Computed values

crystal, space group, system, expt., theory, result
TiPdSi2, P2_1/m, -, -, PBEsol, cell parameter a 4.870 angstrom; unit-cell parameter b 3.519 angstrom; unit cell dimension c 6.867 angstrom; ρ 5.951 g/cm³; mean nearest-neighbour distance 2.419 angstrom; conventional-cell β 93.42 °
Pd2Si, Pnma, "point defect Au_Pd (4-fold site), 1 in 16", -, r²SCAN, cell parameter a 6.438 angstrom; unit-cell parameter b 3.641 angstrom; unit cell dimension c 7.351 angstrom; average distance from the impurity site to the 4 nearest atoms 2.500 angstrom; change in average atomic volume 1.075 %
Ni2TlS2, I4/mmm, -, "a = 3.792, c = 12.77 Å (diffraction)", r²SCAN, cell parameter a 3.769 angstrom; unit cell dimension c 12.80 angstrom; ρ 7.045 g/cm³; mean nearest-neighbour distance 2.450 angstrom; minimum interatomic distance 2.228 angstrom
SrPbNb2O6, P4/mmm, -, -, PBE, cell parameter a 4.063 angstrom; unit cell dimension c 8.180 angstrom
In2PAs, P-4m2, "Pb substituting for In (next to 4 P), 12.5% Pb", -, LDA, cell parameter a 4.227 angstrom; unit cell dimension c 11.92 angstrom; average distance from the impurity site to the 4 nearest atoms 2.684 angstrom; change in average atomic volume 2.977 %
MoReS2Te2, Imm2, "point defect Se_Te (next to 2 Mo and 1 Re), 1 in 8", -, PBE, cell parameter a 7.123 angstrom; unit-cell parameter b 7.282 angstrom; unit cell dimension c 10.21 angstrom; average distance from the impurity site to the 3 nearest atoms 2.728 angstrom; change in average atomic volume -1.519 %
YAuCu4, F-43m, "Sc substituting for Y, 1 in 4", -, PBE, cell parameter a 7.108 angstrom; average distance from the impurity site to the 16 nearest atoms 2.943 angstrom; change in average atomic volume -1.592 %
Ti2TaAl5, P4/mmm, "point defect Nb_Ta, 1 in 4", -, PBEsol, cell parameter a 3.907 angstrom; unit cell dimension c 8.256 angstrom; average distance from the impurity site to the 12 nearest atoms 2.812 angstrom; change in average atomic volume -0.029 %